Crystal & Space group & Case & Method & Remark & Result & expt. \\
\hline
CuBiOTe & P4/nmm & -1% biaxial strain in the (100) plane & PET-OMat-S (machine-learned potential) & - & energy relative to the unstrained cell 1.283 meV/atom; mean in-plane stress, positive in tension -1.082 GPa & - \\
LiAuTa$_{2}$O$_{6}$ & #146 & - & SevenNet-0+D3(BJ) (machine-learned potential) & - & shear modulus (Hill average) 27.03 GPa; Young's modulus (Hill average) 75.22 GPa; elastic constant C11 171.9 GPa; elastic constant C12 80.68 GPa; elastic constant C13 83.71 GPa; elastic constant C33 205.2 GPa & - \\
ZrVSi$_{2}$ & #47 & lattice fixed to that of NbVSi$_{2}$ & r2SCAN & - & density of states within about 0.2 eV of the Fermi level 0.571 states/eV per atom & - \\
Nb$_{2}$MoVO$_{8}$ & #35 & - & PET-OMat-S (machine-learned potential) & not the ground state; doubtful: it relaxed to a cell whose proportions differ from the given one's by over 8% & shear modulus (Hill average) 74.01 GPa; Young's modulus (Hill average) 197.1 GPa & - \\
Mg$_{2}$SSe & #115 & under uniaxial strain of +1.6% in the [001] direction, other dimensions fixed & PBEsol & - & energy relative to the unstrained cell 1.193 meV/atom; uniaxial stress, positive in tension 1.015 GPa & - \\
PtPdSe$_{4}$ & #14 & - & rev-vdW-DF2 & doubtful: the gap is so narrow that the bands may be crossed or inverted & calculated smallest direct gap 0.466 eV & - \\
Co$_{7}$Si$_{4}$ & #187 & - & WC & - & net moment 0.18 μB per atom & - \\
InAlAsP & #25 & under uniaxial strain of -2% in the [100] direction & PBEsol & - & energy relative to the unstrained cell 2.929 meV/atom; uniaxial stress, positive in tension -1.985 GPa & - \\
CuCdGa$_{4}$Bi$_{4}$ & #21 & pressure: 4.5 GPa & BLYP & - & density of states within about 0.2 eV of the Fermi level 0.433 states/eV per atom & - \\
tin(II) bromide iodide & #129 & - & PW91 & doubtful: it includes the strain energy of another functional's geometry & energy of formation -0.67 eV per atom & - \\
LiPdGa2 & Fm-3m & +2.4% biaxial strain in the (001) plane & PBEsol & - & lowest optical phonon at the zone centre (negative if imaginary) 138.6 cm⁻¹ & - \\
InSe & P63/mmc & - & revPBE & - & density of states within about 0.2 eV of the Fermi level 0.343 states/eV per atom & - \\
SrNi$_{2}$In$_{3}$ & #191 & - & PBE & - & largest spin moment on one atom 0.000 μB & - \\
TiPt$_{4}$Al & #216 & - & r2SCAN & - & energy of formation -0.40 eV per atom & - \\
Cd$_{4}$SbB$_{3}$O$_{10}$ & #8 & (010)-plane biaxial strain: -2% & LDA & - & calculated band gap 1.68 eV & - \\
NaBiSn$_{2}$O$_{6}$ & #123 & - & SevenNet-0+D3(BJ) (machine-learned potential) & without LO-TO splitting & top optical phonon 782 cm⁻¹ & - \\
Sn$_{2}$GeSi$_{3}$N$_{8}$ & #5 & - & PET-OMat-S (machine-learned potential) & - & volume 11.8 Å³ per atom & - \\
Bi2RuFeO6 & Pmm2 & +1% biaxial strain in the (100) plane, other dimensions held & rev-vdW-DF2 & doubtful & mean distance to the nearest neighbour 2.001 Å; shortest distance from O to its first shell of neighbours 1.845 Å; longest distance from O to its first shell of neighbours 2.266 Å & - \\
MnFePtNi & Pmmm & - & r2SCAN & not the ground state & density of states within about 0.2 eV of the Fermi level 0.771 states/eV per atom; spin polarisation near the Fermi level -51.75 %; largest spin moment on one atom 3.580 μB & - \\
NbHf$_{3}$O$_{8}$ & #10 & - & rSCAN & doubtful & density of states within about 0.4 eV of the Fermi level 0.235 states/eV per atom & - \\
RuIr & P-6m2 & -1% biaxial strain in the (10-10) plane & PBEsol & - & volume 13.5 Å³ per atom & - \\
gamma′-TiCo$_{3}$ & - & pressure: 16 GPa & PBEsol & - & lattice constant a 3.465 Å; density 8.966 g/cm³; mean distance to the nearest neighbour 2.450 Å; shortest distance from Co to its first shell of neighbours 2.450 Å; longest distance from Co to its first shell of neighbours 2.450 Å; change in volume -7.434 % & TiCo3 (Pm-3m) at ambient pressure: a = 3.571 Å (diffraction) \\
CoPt$_{2}$PdSi$_{4}$ & #6 & (100)-plane biaxial strain: -2% & PET-OMat-S (machine-learned potential) & - & energy relative to the unstrained cell 9.106 meV/atom; mean in-plane stress, positive in tension -5.195 GPa & - \\
zinc tetraphosphide & #92 & under uniaxial strain of -2.4% in the [100] direction & PBEsol & - & lattice constant c 14.47 Å; density 3.578 g/cm³; mean distance to the nearest neighbour 2.238 Å; shortest distance from Zn to its first shell of neighbours 2.484 Å; longest distance from Zn to its first shell of neighbours 2.716 Å; mean transverse strain 0.730 % & unstrained ZnP4 (P41212): a = 5.015, c = 14.54 Å \\
Li$_{2}$Pt & #191 & - & r2SCAN & - & volume 13.4 Å³ per atom & volume 13.52 Å³/atom (diffraction) \\
Cu3Au-type Pt$_{3}$Cd & - & - & PBE & - & elastic constant C44 69.97 GPa; Poisson's ratio (Hill average) 0.376; longitudinal speed of sound in a polycrystal 3.822 km/s; transverse speed of sound in a polycrystal 1.704 km/s; elastic Debye temperature 225.3 K & - \\
Fe$_{3}$PdPtNi & #99 & lattice fixed to that of Fe$_{3}$CoPtNi & PBEsol & - & density of states within about 0.2 eV of the Fermi level 1.049 states/eV per atom; spin polarisation near the Fermi level -69.88 %; largest spin moment on one atom 2.902 μB & - \\
Zn$_{6}$GaAl$_{3}$O$_{12}$ & #8 & (001)-plane biaxial strain: +1% & r2SCAN & - & calculated smallest direct gap 1.993 eV & - \\
YSc$_{4}$N$_{5}$ & #166 & - & HSE06 & doubtful: the step to a band edge, which was taken from another method's bands, may not hold here & calculated band gap 0.88 eV & - \\
Re4SSeTe6 & P3m1 & - & rev-vdW-DF2 & - & density of states within about 0.4 eV of the Fermi level 0.846 states/eV per atom; spin polarisation near the Fermi level 7.25 %; largest spin moment on one atom 0.351 μB & - \\
dipotassium hexafluorotitanate & #164 & +1.5% [11$\bar{2}$0]/[1$\bar{1}$00] shear strain & HSEsol & - & calculated smallest direct gap 7.115 eV & - \\
BiNbSe$_{4}$ & #187 & - & LDA (VWN) & - & density of states within about 0.2 eV of the Fermi level 0.861 states/eV per atom & - \\